Simulation summary

Q: What does DSH give for SnC2N2Se2 [P-1] (under an applied pressure of 1 GPa)?
A: The calculated band gap is 3.3 eV.

Task: estimate the DFT-r2SCAN result for Ti3TaC2Ge2 [Pmm2] (-0.8% [001] uniaxial strain).
Answer: reflectance at 589 nm 47.24 %, index of refraction at 589 nm 3.610, imaginary part of the refractive index at 589 nm 2.473, index of refraction at 193 nm 1.635 and imaginary part of the refractive index at 193 nm 2.433

Q: What does SevenNet-0 (machine-learned potential) give for AgPd2IrO6 [R3] (remark: without LO-TO splitting)?
A: The highest-frequency Γ mode without LO–TO splitting is 512 cm⁻¹.

Task: estimate the TASK result for Ti3Ca4O10 [I4/mmm] (under an applied pressure of 20 GPa).
Answer: calculated band gap 2.9 eV

Q: What does DFT-r2SCAN give for La4NbSe2S [Fmmm]?
A: The DOS within ~0.4 eV of EF is 0.887 states/eV per atom.

Q: What does EAM (force field) give for AlAuTi [P63/mmc] (biaxially strained by -0.75% in the (10-10) plane)?
A: The strain energy per atom is 0.904 meV per atom and the average in-plane stress (σxx + σyy)/2 (tensile > 0) is -1.090 GPa.

Task: estimate the DFT-PBEsol result for MnB4 (manganese tetraboride) [Pnnm] (+0.75% [100] uniaxial strain).
Answer: volume 7 A^3/atom
When unstrained MnB4 (C2/m) is measured, the volume is 7.33 Å³/atom (diffraction).

Q: What does DFT-HSE06 give for Fe2MgCa3O9 [P-3m1]?
A: The mass per unit volume is 4.157 g/cc, the nearest-neighbor distance averaged over all atoms is 1.968 Å, the a is 5.295 Å, the cell length c is 6.585 Å and the average Ca-site bond length (12 nearest neighbors) is 2.663 Å.

Q: What does MACE-MPA-0 (machine-learned potential) give for Hg2MgS3 [Cc] ([010] axis strained by +2.4%, remaining dimensions unchanged)?
A: The strain energy per atom is 3.570 meV per atom and the uniaxial stress (tension positive) is 1.828 GPa.

Task: estimate the optPBE-vdW result for HfTiV2Ge2 [Cmcm] (remark: doubtful: it includes the strain energy of another functional's geometry).
Answer: ΔE relative to the I4mm configuration 2.217 meV per atom

Task: estimate the BEEF-vdW result for SnMnS4 [P2/m] (ferromagnetic (010) planes stacked antiferromagnetically).
Answer: net spin moment 0.0 μB per atom

Task: estimate the PBEsol+DMFT result for Pt6FeCr [P4/mmm] (biaxially strained by +1.6% in the (110) plane).
Answer: largest paramagnetic-state d-shell local moment at long times 3.689 μ_B and max. instantaneous d moment 3.896 μ_B

Q: What does DFT-PBEsol give for Co2CuHf3 [P-3m1]?
A: The calculated band gap is 0.0 eV.

Task: estimate the rVV10 result for C4H6I2N2Zn [Cmcm] (under an applied pressure of 4 GPa).
Answer: conduction-band effective mass 1.33 m0

Task: estimate the revTPSS result for RaSnF6 [R-3].
Answer: volume 16 A^3/atom

Task: estimate the AM05 result for PNbO4 [C2/c].
Answer: calculated band gap 2.1 eV